DFT results

rock-salt NaBr, (110) in-plane biaxial strain of -1% by DFT-LDA → volume 24.3 Å³/atom; vs experiment: unstrained NaBr (Fm-3m): volume 26.64 Å³/atom (diffraction)
RbN3 (P4/mmm), P = 8 GPa by DFT-LDA → volume 14.7 Å³/atom
ScGaN2 (R-3m), +2% biaxial strain in the (0001) plane by GGA-PBEsol → volume 10.6 Å³/atom
BiRbCs2Cl6 (Fm-3m) by PET-OMat-S+D3(BJ) (machine-learned potential) → volume 38.4 Å³/atom
rock-salt ZrN by GGA-PBEsol → volume 11.8 Å³/atom; vs experiment: volume 11.99 Å³/atom (diffraction)
Zn5Ca (P6/mmm) by DFT-LDA → volume 15.9 Å³/atom
rock-salt KBr (Fm-3m) by GGA-PBEsol → volume 35.2 Å³/atom; vs experiment: volume 35.69 Å³/atom (diffraction)
rutile GeO2, (001) in-plane biaxial strain of +0.5% by PET-OMAD-S (machine-learned potential) → volume 9.5 Å³/atom; vs experiment: unstrained GeO2 (P42/mnm): volume 9.21 Å³/atom (diffraction)
ScAuGe (P63mc), +1% biaxial strain in the (0001) plane by r²SCAN → volume 18.9 Å³/atom; vs experiment: unstrained ScAuGe (P63mc): volume 18.34 Å³/atom (diffraction)
AlBN2 (Cm) by GGA-PBEsol → volume 8.1 Å³/atom
zinc-blende BP, P = 5 GPa by r²SCAN → volume 11.3 Å³/atom; vs experiment: BP (F-43m) at ambient pressure: volume 11.68 Å³/atom (diffraction)
LiBGeS4 (I-4) by DFT-LDA → volume 18.3 Å³/atom
Al5W (P6322) by PET-OMAD-S (machine-learned potential) → volume 15.1 Å³/atom
Os (P63/mmc) by SevenNet-l3i5 (machine-learned potential) → volume 14.4 Å³/atom; vs experiment: volume 13.99 Å³/atom (diffraction)
rock-salt AgCl (Fm-3m) by PET-OMAD-S (machine-learned potential) → volume 20.2 Å³/atom; vs experiment: volume 21.33 Å³/atom (diffraction)
full-Heusler AlFe2Nb (Fm-3m) by GGA-PBEsol → volume 12.5 Å³/atom